We ran DFT-PBEsol on CrCo4Ga3 (P4/mmm) (at 8 GPa) and found that its volume is 11.0 Å³ per atom. We ran PET-OMat-S (machine-learned potential) on ordered ScTe0.5S0.5 (R-3m) and found that its volume is 21.4 Å³ per atom. When Ba3SrCu4O8 (Cm) is calculated with optPBE-vdW, the volume is 16.5 Å³ per atom. When Ag1 F1 Ra1 S1 (P4/nmm) is calculated with PET-MAD-S 1.6 (machine-learned potential), the volume is 23.1 Å³ per atom. When ScSe3 (Cmcm) (-2.4% uniaxial strain along [010]) is calculated with r²SCAN+D3(BJ), the volume is 20.5 Å³ per atom. When O6 Pb2 Sn1 Zr1 (Pmm2) is calculated with DFT-PBEsol, the volume is 14.1 Å³ per atom. We ran DFT-HSE06 on Ta3CrAl2C2 (P3m1) (+3% biaxial strain in the (0001) plane) and found that its volume is 13.8 Å³ per atom. We ran DFT-PBEsol on C2 Y1 (C2/c) and found that its volume is 13.6 Å³ per atom. Measurements on C2 Y1 (I4/mmm) find a volume of 13.95 Å³/atom (diffraction).